Computed values

SevenNet-l3i5 (machine-learned potential) gives Al<sub>3</sub>Cu<sub>2</sub>Ni (#42) (remark: doubtful: it relaxed to a cell whose proportions differ from the given one's by over 8%) an energy of formation of -0.21 eV per atom. PBEsol gives Ge<sub>4</sub>Si (#74) (-1.5% biaxial strain parallel to (010)) a lattice constant a of 3.923 Å, a lattice constant b of 4.018 Å, a lattice constant c of 27.72 Å, a density of 4.843 g/cm³, a mean distance to the nearest neighbour of 2.410 Å and a shortest distance from Ge to its first shell of neighbours of 2.412 Å. HSE06 gives GeO<sub>8</sub>SiZn<sub>4</sub> (#82) a theoretical smallest direct gap of 4.170 eV. rVV10 gives a two-dimensional (2D) nanosheet of GePbSe<sub>2</sub>Te a mean distance to the nearest neighbour of 2.799 Å, a height between the outermost atoms of 7.688 Å, a lattice constant a of 3.982 Å and a mean distance from the Ge site to its 6 nearest neighbours of 2.821 Å. PBEsol predicts that CuLaO<sub>4</sub>Sr (#65) (-0.8% biaxial strain parallel to (001)) (remark: doubtful) has a mean in-plane stress, positive in tension of -1.969 GPa. PBEsol+SOC gives LiAgCl2 (P4/mmm) a hole mass (harmonic mean over directions) of 0.652 m_e. SevenNet-0 (machine-learned potential) gives Ni<sub>2</sub>O<sub>3</sub>Pb (#65) (6 GPa) (remark: doubtful: it relaxed to a cell whose proportions differ from the given one's by over 8%) a volume of 13.4 Å³ per atom. LDA predicts that epsilon-GaSe has a hole mass (harmonic mean over directions) of 0.157 m_e. When GaSe (P-6m2) is measured, the hole mass is 1.1 m_e (epsilon (AB stacking), in the basal plane, 85 K, ARPES). r2SCAN predicts that h-O<sub>3</sub>W (#191) (8 GPa) has a volume of 14.5 Å³ per atom. In the lab, O3W (P6/mmm) at ambient pressure shows a volume of 14.99 Å³/atom (diffraction). PBE predicts that FePt<sub>3</sub> (#123) has a density of states within about 0.4 eV of the Fermi level of 0.979 states/eV per atom and a largest spin moment on one atom of 3.291 μB. As measured, FePt3 (phase not stated) has an ordered moment of 3.3 μB (for Fe). PBEsol predicts that Li<sub>5</sub>NbO<sub>5</sub> (#12) has an energy of formation of -2.34 eV per atom. LAK predicts that NbO<sub>8</sub>ScTaY (#3) (under uniaxial strain of -3.6% in the [001] direction, other dimensions fixed) has a hole mass (harmonic mean over directions) of 1.842 m_e. PBE+U gives Gd2AgGa2Al5 (P4mm) an energy of formation of -0.31 eV per atom. PBEsol predicts that SnSi6Ge7 (C2) (+1% biaxial strain in the (100) plane, other dimensions held) has an energy relative to the unstrained cell of 2.466 meV/atom and a mean in-plane stress, positive in tension of 1.747 GPa. PET-OMat-S (machine-learned potential) predicts that HfPb<sub>3</sub>Se<sub>9</sub>Zr<sub>2</sub> (#156) has a volume of 30.5 Å³ per atom. r2SCAN predicts that Ge<sub>3</sub>N<sub>8</sub>Si<sub>3</sub> (#159) (+1% biaxial strain parallel to (0001)) has a volume of 11.5 Å³ per atom.